Calculated properties

TaSiC2 (space group P3m1, No. 156) / PET-OMat-S (machine-learned potential) / compression modulus 194 GPa
MnFeAl2Sn2 (space group P-4m2, No. 115), (001)-plane biaxial strain: -2.4% / AM05 / net spin moment 0.4 μ_B/atom
BaSrMo2O6 (space group P4/mmm), +2% biaxial strain in the (110) plane, other dimensions held / PBEsol / avg. in-plane stress (+ = tension) 8.290 GPa
HfSi4C5 (space group R3m, No. 160) / GFN1-xTB (tight binding) / CBM effective mass 3.98 m_e
simple cubic germanium (space group Pm-3m, No. 221) / r²SCAN / volume per atom 19 Å3/atom [measured: Ge (Fd-3m): volume = 22.64 Å³/atom (298 K, diffraction)]
Mg2MnVO6 (space group P4/mmm, No. 123) / PBE / net spin moment 0.3 μ_B/atom
SrMn2O5 (space group C2) / PBE+U / net spin moment 0.8 μ_B/atom
cadmium thiogallate (space group Cccm, No. 66) / PBEsol / volume per atom 21 Å3/atom [measured: CdGa2S4 (I-4): volume = 22.37 Å³/atom (diffraction)]